Static dielectric constant: theory against experiment

Ca4LaO(BO3)3 (Cm): calculated: DFT-r2SCAN 11.4 | expt.: 9.87 (along a, free permittivity ε11); 14.3 (along b, free permittivity ε22)
α-cristobalite SiO2 (P41212): calculated: DFT (LDA) 4.114; r²SCAN+rVV10 4.1; r²SCAN+D3(BJ) 4.031; DFT-PBE 3.996; DFT-PBEsol 4.011; DFT-r2SCAN 3.919 | expt.: 3.81 (cristobalite, ceramic, microwave frequency)
hübnerite (MnWO4): calculated: PBE0 15.6; DFT-HSE06 15.6; DFT-PBEsol 21.5; r²SCAN, with HSE06's ε∞ 15.5; r²SCAN+U, with HSE06's ε∞ 15.1; DFT-PBE 20.6; r²SCAN+D4, with HSE06's ε∞ 15.2; DFT (LDA) 25.8 | expt.: 16.5 (298 K, component eps33, 5-500 kHz); 19.7 (polycrystal, 298 K)
cotunnite-type PbBr2 (Pnma): calculated: r²SCAN and r²SCAN+rVV10 31.7; r²SCAN+rVV10 31.7 | expt.: 30 (C23, at 0.5 to 1 MHz); 43.7 (radio-frequency, at wavelength 130.4 (unit not stated)); 42.94 (radio-frequency, at wavelength 122.3 (unit not stated))